First-principles data

crystal & space group & system & method & remark & calculated E_gap [eV] & experiment \\
\hline
cubic perovskite PbSnO₃ & Pm3̄m, cubic & at 5 GPa & HSE06 & - & 3.45 & PbSnO3 (Fd-3m) at ambient pressure: band gap 2.8 eV (powder, UV-vis diffuse reflectance) \\
ordered W₀.₅Mo₀.₅S₂ & C2/m, monoclinic & at 6 GPa & HSEsol & - & 0.93 & W0.5Mo0.5S2 (alloy, P63/mmc) at ambient pressure: band gap 1.4 eV (photoluminescence at ambient conditions) \\
GaBP₂ & P3m1, trigonal & +0.8% biaxial strain in the (0001) plane & PBEsol & - & 0.33 & - \\
YSc₂In₂N₅ & Cm, monoclinic & -1% biaxial strain in the (001) plane & PBEsol & - & 1.11 & - \\
K₂WCl₆ & Fm3̄m, cubic & +1% biaxial strain in the (001) plane, other dimensions held & PBE & - & 0.00 & - \\
LaAg₂ & P6/mmm, hexagonal & on the lattice of LaZn2 & r2SCAN & - & 0.00 & - \\
MnSiN₂ & Pna2₁, orthorhombic & - & RPBE & - & 1.60 & band gap 3.5 eV (powder, diffuse reflectance) \\
WMoTe4 & Pm & +4.5% shear strain between [010] and [001] & r2SCAN & - & 0.00 & - \\
tetragonal CuI & - & +2% uniaxial strain along [110] & PBE0 & - & 3.45 & unstrained CuI (sphalerite, F-43m): band gap 2.95 eV (298 K, direct) \\
YAl₂BN₄ & Cm, monoclinic & at 6 GPa & HSE06@PBE & - & 3.02 & - \\
ordered Hf₀.₅Zr₀.₅Mo₂ & F4̄3m, cubic & - & LDA+SOC & - & 0.00 & - \\
B3 ZnO & - & - & GW (G0W0@PBE) & - & 1.69 & band gap 3.27 eV (zinc blende) \\
Al₅InAs₆ & Cm, monoclinic & on the lattice of InGa5As6 & HSE06@PBE & - & 2.06 & - \\
theta-Al₂O₃ & - & - & GLLB-SC & - & 7.82 & band gap 7.4 eV (θ) \\
SnHgSe₂ & Cm, monoclinic & +1% biaxial strain in the (001) plane & LDA & - & 0.00 & - \\
PbCdTe₂ & P4/mmm, tetragonal & at 1.5 GPa & LDA & - & 0.00 & - \\
Mg₆ZnO₇ & R3̄m, rhombohedral & +2% uniaxial strain along [11-20], other dimensions held & MS2 & - & 3.62 & - \\
Ga₅AlN₆ & P3m1, trigonal & +1% uniaxial strain along [11-20] & GLLB-SC & - & 3.50 & - \\
Mo₂AlCu & Pmm2, orthorhombic & at 8 GPa & PBEsol & - & 0.00 & - \\
alpha-cristobalite SiO₂ & P4₁2₁2, tetragonal & -1.5% uniaxial strain along [001] & HSE06@PBE & - & 7.34 & unstrained SiO2 (phase not stated): band gap 8.8 eV (approximate value) \\
wurtzite BN & - & -1.2% uniaxial strain along [1-100] & revPBE & - & 5.22 & unstrained BN (phase not stated): band gap 6.4 eV (300 K, indirect) \\
ordered InP₀.₇₅As₀.₂₅ & Amm2, orthorhombic & - & PBE & - & 0.55 & - \\
LiBeAs & P6₃/mmc, hexagonal & - & HSE06@PBE & - & 2.03 & - \\
ZnGeN₂ & R3m, rhombohedral & -1.6% biaxial strain in the (0001) plane & TASK & doubtful: the gap is so narrow that the bands may be crossed or inverted & 0.14 & unstrained ZnGeN2 (Pna21): band gap 3.2 eV \\